Computed values

At the vdW-DF3-opt2 level, filled skutterudite Ru$_4$PrP$_{12}$ shows an isotropic modulus of rigidity of 103 GPa, a polycrystalline Young's modulus E of 256 GPa, a Poisson's ratio (polycrystalline average) of 0.246, an elastic tensor component C$_{11}$ of 304 GPa, an elastic tensor component C$_{12}$ of 99.8 GPa and an elastic tensor component C$_{13}$ of 99.8 GPa.
At the r2SCAN+D4 level, cubic Laves phase Al$_2$Gd shows a bulk modulus K of 84 GPa. Experiment gives it a bulk modulus of 80 GPa.
At the PBE+D3 level, Bi$_2$Ge$_3$O$_9$ in P6$_3$/m shows a bulk modulus K of 48 GPa.
According to r2SCAN+D4, CdCl$_2$ in R$\bar{3}$m has an a-axis length of 3.845 Å and a unit-cell parameter c of 17.636 Å. Experiment gives it a = 3.846, c = 17.479 Å.
At the MS2 level, CoP$_2$ in P2$_1$/c shows an a-axis length of 5.522 Å, a b-axis length of 5.541 Å, a unit-cell parameter c of 5.587 Å and a beta of 114.99 degrees. In experiments on it, a = 5.55, b = 5.54, c = 5.61 Å (powder, on the paper's own axes).
At the BEEF-vdW level, rock-salt NaBr in Fm-3m shows an elastic tensor component C$_{33}$ of 40.0 GPa, an elastic tensor component C$_{44}$ of 10.2 GPa and an elastic tensor component C$_{66}$ of 10.2 GPa. Experiment gives NaBr (Fm-3m) a C44 of 9.98 GPa (cubic, single crystal, 300 K).
At the r2SCAN with independent particles and HSE06's gap level, cubic double perovskite WZnBa$_2$O$_6$ (at the r²SCAN equilibrium geometry) shows an optical dielectric constant of 4.56.
At the r2SCAN level, TbN in Fm$\bar{3}$m shows a bulk modulus K of 171 GPa. Experimentally, it has a bulk modulus of 176 GPa (high-pressure X-ray powder diffraction to 43 GPa).